Calculated properties

Q: What does r²SCAN, at 300 K with vibrations give for wurtzite BeTe in P63mc?
A: The V(300 K) from r2SCAN with phonon contributions is 22.93 Å3/atom.

Q: What does r²SCAN, at 300 K with vibrations give for zirconium tin oxide (ZrSn3O8) in Pmmm?
A: The V(300 K) from r2SCAN with phonon contributions is 12.40 Å3/atom.

Task: estimate the r²SCAN, at 300 K with vibrations result for intermetallic MgNi in Pm-3m.
Answer: V(300 K) from r2SCAN with phonon contributions 13.94 Å3/atom

In experiments on BaMg2Si2O7 (C2/c), the volume is 13.19 Å³/atom (diffraction).
Q: What does r²SCAN, at 300 K with vibrations give for BaMg2Si2O7 in C2/c?
A: The V(300 K) from r2SCAN with phonon contributions is 13.37 Å3/atom.

Q: What does r²SCAN, at 300 K with vibrations give for HgAl2SiSb4 in I-42m?
A: The V(300 K) from r2SCAN with phonon contributions is 29.99 Å3/atom.

Experimentally, HfGeO4 (I41/a) has a volume of 10.34 Å³/atom (diffraction).
Q: What does r²SCAN, at 300 K with vibrations give for HfGeO4 in I4_1/amd?
A: The V(300 K) from r2SCAN with phonon contributions is 11.68 Å3/atom.

Q: What does r²SCAN, at 300 K with vibrations give for zinc oxide (ZnO) in P6_3mc?
A: The V(300 K) from r2SCAN with phonon contributions is 11.90 Å3/atom.

Q: What does r²SCAN, at 300 K with vibrations give for monoclinic HfMo2O8 in C2/c?
A: The V(300 K) from r2SCAN with phonon contributions is 13.03 Å3/atom.

Task: estimate the r²SCAN, at 300 K with vibrations result for calcium platinum oxide (CaPt3O6) in Immm.
Answer: V(300 K) from r2SCAN with phonon contributions 11.70 Å3/atom

As measured, LaTaO4 (Cmc21) has a volume of 13.70 Å³/atom (diffraction).
Task: estimate the r²SCAN, at 300 K with vibrations result for lanthanum tantalum oxide (LaTaO4) in C2/c.
Answer: V(300 K) from r2SCAN with phonon contributions 13.99 Å3/atom

In experiments on ScBO3 (R-3c), the volume is 9.93 Å³/atom (diffraction).
Task: estimate the r²SCAN, at 300 K with vibrations result for calcite-type ScBO3 in R-3c.
Answer: V(300 K) from r2SCAN with phonon contributions 10.12 Å3/atom

Q: What does r²SCAN, at 300 K with vibrations give for titanium vanadium oxide (TiVO3) in R-3?
A: The V(300 K) from r2SCAN with phonon contributions is 10.38 Å3/atom.

Q: What does r²SCAN, at 300 K with vibrations give for Si2C5 in Pna2_1?
A: The V(300 K) from r2SCAN with phonon contributions is 12.46 Å3/atom.

When Gd3GaO6 (Cmc21) is measured, the volume is 13.89 Å³/atom (diffraction).
Q: What does r²SCAN, at 300 K with vibrations give for gadolinium gallium oxide (Gd3GaO6) in Cmc2_1?
A: The V(300 K) from r2SCAN with phonon contributions is 14.01 Å3/atom.

Q: What does r²SCAN, at 300 K with vibrations give for SrBeSi in P63/mmc?
A: The V(300 K) from r2SCAN with phonon contributions is 21.93 Å3/atom.

Q: What does r²SCAN, at 300 K with vibrations give for TaCu3 in P4/nmm?
A: The V(300 K) from r2SCAN with phonon contributions is 13.35 Å3/atom.